Computed values

PET-OMAD-S (machine-learned potential) predicts that Ta$_{2}$Si$_{6}$C$_{7}$Ge [R3m] has a Voigt–Reuss–Hill shear modulus of 81.17 GPa, a VRH Young's modulus of 211.5 GPa, an elastic tensor component C$_{11}$ of 311.2 GPa, an elastic tensor component C$_{12}$ of 95.06 GPa, an elastic tensor component C$_{13}$ of 120.2 GPa and an elastic tensor component C$_{33}$ of 320.2 GPa.

HSE06+D3(BJ) predicts that NbRe$_{3}$S$_{4}$Se$_{4}$ [P$\bar{6}$m2] has a calculated band gap of 0.00 eV.

BEEF-vdW gives YNi$_{3}$Si$_{2}$ [P6/mmm] an average DOS within approximately ±0.2 eV of the Fermi level of 0.750 states/eV per atom.

SevenNet-0 (machine-learned potential) predicts that lanthanum disilicate [P2$_{1}$] (remark: without LO-TO splitting) has a maximum zone-center phonon frequency (no LO-TO splitting) of 892 cm⁻¹.

HSE06 predicts that Nb$_{2}$Au [I4/mcm] has a calculated band gap of 0.00 eV.

r2SCAN gives NiAs-type nickel monosulfide (-2.25% biaxial strain in the (0001) plane, other dimensions held) an average DOS within approximately ±0.2 eV of the Fermi level of 0.611 states/eV per atom and a direction-averaged in-plane stress σ$_{ip}$ (positive for tension) of -8.451 GPa.

PET-OMAD-S (machine-learned potential) predicts that strontium orthostannate [P4$_{2}$/ncm] (+1.2% biaxial strain in the (001) plane) has a volume per atom of 15.0 A^3/atom.

r²SCAN+rVV10 predicts that ZnHgS$_{2}$ [P2$_{1}$/m] has a ⟨d$_{NN}$⟩ (Zn site, 3-fold coordination) of 2.309 Å.

PBEsol predicts that Lu$_{4}$CO$_{3}$ [Cmmm] has a volume per atom of 13.0 A^3/atom.

PET-MAD-S 1.6 (machine-learned potential) gives Hf6GeAs2 [P-62m] (P-62m order with 42% unlike pairs) a bulk modulus K of 132 GPa.

rev-vdW-DF2 predicts that HfVSe$_{2}$Te$_{2}$ [P3m1] has an average DOS within approximately ±0.4 eV of the Fermi level of 0.571 states/eV per atom, a spin polarization P close to the Fermi level of 53.80 % and a maximum site-projected spin moment of 1.311 μ_B.

AM05 predicts that palladium(II) sulfide [P6$_{3}$/mmc] (remark: doubtful) has an average Fermi velocity of 3.573 10⁵ m/s.

LDA predicts that B$_{4}$PAsSb$_{2}$ [Amm2] (at 1 GPa) has a calculated smallest valence-to-conduction band gap at the same k-point of 0.762 eV.

r²SCAN+rVV10 predicts that BaZrN2 [P4/nmm] (-1.5% uniaxial strain along [001]) has a hole effective mass m$_{h}$* harmonically averaged over directions of 0.534 m0, a strain energy E$_{s}$ of 1.523 meV per atom and a uniaxial stress (tension positive) of -1.690 GPa.

r2SCAN predicts that Ba$_{2}$GaSnAs [P2$_{1}$/m] has a volume per atom of 36.1 A^3/atom.

r2SCAN predicts that D022 VPt3 [I4/mmm] (no spin) (remark: doubtful: it includes the strain energy of another functional's geometry) has an energy relative to the solution obtained from ferromagnetic initial spins of 84.03 meV per V atom.

LDA gives HgMg$_{2}$Te$_{3}$ [Imm2] (remark: doubtful: it includes the strain energy of another functional's geometry) a ΔH$_{f}$ of -0.60 eV/atom.

SevenNet-0 (machine-learned potential) predicts that Y$_{3}$CoGaS$_{7}$ [P6$_{3}$] has a volume per atom of 20.5 A^3/atom.

r2SCAN gives thortveitite-type scandium pyrogermanate (at 3 GPa) a volume per atom of 12.3 A^3/atom.

LDA gives Au3AgIn5 [I-4m2] a volume per atom of 22.2 A^3/atom.

HSE06 predicts that SrLa$_{2}$SnO$_{6}$ [R3] (+2% biaxial strain in the (0001) plane) has a volume per atom of 16.0 A^3/atom.

r²SCAN+D3(BJ)-ATM gives SrIn [P6$_{3}$/mmc] (remark: doubtful) an average DOS within approximately ±0.2 eV of the Fermi level of 0.537 states/eV per atom.

r²SCAN+rVV10 gives NiCoSn8 [C222] (on the lattice of NiAuSn8) an average DOS within approximately ±0.2 eV of the Fermi level of 0.474 states/eV per atom.

r2SCAN gives CuBiW$_{2}$O$_{8}$ [P1] a calculated band gap of 1.21 eV. Experimentally, it has a band gap of 1.97 eV (powder, band-edge photoluminescence).